Simulation summary

With r²SCANh, we obtain for alpha-NaVO3 in C2/c (+1% biaxial strain in the (001) plane) a calculated band gap of 4.38 eV. In the lab, unstrained NaVO3 (C2/c) shows a band gap of 3.1 eV (powder, 295 K, diffuse reflectance).
With r2SCAN, we obtain for Mg2ZnO3 in P-6m2 a lattice constant a of 3.475 Å, a lattice constant c of 12.71 Å, a density of 4.046 g/cm³ and a mean distance to the nearest neighbour of 2.007 Å.